Computed values

AcI3 (space group P63/m) / r2SCAN+D4 / volume: 42.0 Å³/atom
NiAs-type platinum monobismuthide / DFT (r2SCAN) / volume: 23.1 Å³/atom [measured: volume 22.13 Å³/atom (diffraction)]
ordered In0.5Ga0.5N (space group P3m1), -1.5% biaxial strain parallel to (0001) / DFT (LDA) / volume: 12.8 Å³/atom
In3GaAs2Bi2 (space group R3m) / DFT (LDA) / volume: 30.9 Å³/atom
2H-SiC (space group P63mc) / LAK / volume: 10.4 Å³/atom [measured: volume 10.34 Å³/atom (diffraction)]
rock-salt GaP (space group Fm-3m) / RPBE+D3 / volume: 17.2 Å³/atom [measured: GaP (F-43m): volume 20.24 Å³/atom (diffraction)]
AgNiAsCl (space group R3m), -1.5% biaxial strain parallel to (0001) / DFT (PBEsol) / volume: 17.0 Å³/atom
cubic PbTiO3 (space group Pm-3m) / DFT (PBEsol) / volume: 12.0 Å³/atom [measured: PbTiO3 (P4mm): volume 12.63 Å³/atom (diffraction)]
GaB3N2P2 (space group P3m1) / PET-OMat-S (machine-learned potential) / volume: 10.3 Å³/atom
SnMoS3Se (space group P3m1), under 6 GPa pressure / rVV10 / volume: 19.7 Å³/atom
CaZnNI (space group R3m) / DFT (PBE) / volume: 19.9 Å³/atom
yttrium scandium gallium nitride Y2ScGaN4 (space group R-3m), ε_[1-100] = -3%, uniaxial / DFT (PBEsol) / volume: 12.2 Å³/atom
palladium platinum nickel silicide PdPt2NiSi4 (space group Pm), under 2 GPa pressure / PET-MAD-S 1.6 (machine-learned potential) / volume: 14.1 Å³/atom
BaSrNiWO6 (space group F-43m), -0.8% uniaxial strain along [001] / PET-OMat-S (machine-learned potential) / volume: 13.3 Å³/atom
Ga2S2Te (space group I41md), +2.4% biaxial strain parallel to (001) / SevenNet-l3i5 (machine-learned potential) / volume: 28.0 Å³/atom
CdHgBr2I2 (space group P-4m2), +3% biaxial strain parallel to (001) / PBE+D3(BJ) / volume: 37.0 Å³/atom
lanthanum nickel cadmium silicide LaNiCdSi (space group Cmmm) / DFT (PBE) / volume: 20.8 Å³/atom
AgCu2Sb2 (space group P-3m1), at 2 GPa / PET-OMAD-S (machine-learned potential) / volume: 18.5 Å³/atom
scandium aluminum gallium nitride Sc3AlGaN5 (space group Imm2), +0.75% biaxial strain parallel to (010) / MACE-MPA-0 (machine-learned potential) / volume: 10.7 Å³/atom
NbReS2Se2 (space group P-6m2), +1.5% biaxial strain parallel to (0001) / r2SCAN+D3(BJ) / volume: 20.5 Å³/atom
osmium tin oxide OsSnO (space group Pmn21), -1.2% biaxial strain parallel to (001) / DFT (PBEsol) / volume: 15.8 Å³/atom
gallium(III) antimonide (space group P4/mmm), under 3 GPa pressure / PET-OMAD-S (machine-learned potential) / volume: 21.6 Å³/atom
magnesium scandium gallium oxide MgScGaO4 (space group R3m) / DFT (PBE) / volume: 11.6 Å³/atom
intermetallic CoAu2AgSn4 (space group P2/m), ε_[010] = -1%, uniaxial / MACE-MPA-0 (machine-learned potential) / volume: 21.9 Å³/atom